Fe6Ge2P [P-62m] by DFT (r2SCAN) => average volume per atom 12.0 A^3/atom
LaMgIrSi2 [I-4m2] by DFT (r2SCAN) => average volume per atom 18.7 A^3/atom
monoclinic PuAcK$_{2}$Se$_{4}$ [P2/m, no. 10] by r2SCAN+rVV10 => average volume per atom 32.0 A^3/atom
HfTiRu2 [Fm-3m] by DFT (r2SCAN) => average volume per atom 15.7 A^3/atom
orthorhombic PdLa$_{4}$Te$_{3}$ [Cmmm, no. 65] by r2SCAN+rVV10 => average volume per atom 32.5 A^3/atom
tetragonal BeCo$_{3}$U$_{2}$Si$_{4}$ [P$\bar{4}$m2, no. 115] by DFT (r2SCAN) => average volume per atom 14.4 A^3/atom
tetragonal Au$_{5}$Sb [P4/mmm, no. 123] by DFT (r2SCAN) => average volume per atom 19.0 A^3/atom
orthorhombic InRh$_{2}$Y$_{6}$ [Immm, no. 71] by DFT (r2SCAN) => average volume per atom 26.3 A^3/atom
monoclinic Zn$_{3}$V$_{4}$Ti$_{2}$N$_{3}$ [C2/c, no. 15] by DFT (r2SCAN) => average volume per atom 11.8 A^3/atom
rhombohedral NiK$_{2}$TeO$_{6}$ [R3, no. 146] by r2SCAN+U => average volume per atom 13.9 A^3/atom
rhombohedral YTlLi$_{2}$Br$_{6}$ [R3, no. 146] by r2SCAN+rVV10 => average volume per atom 28.8 A^3/atom
Tl-2212 (Cu$_{2}$CaBa$_{2}$Tl$_{2}$O$_{8}$) by DFT (r2SCAN) => average volume per atom 14.8 A^3/atom [experiment: volume 14.52 Å³/atom (diffraction)]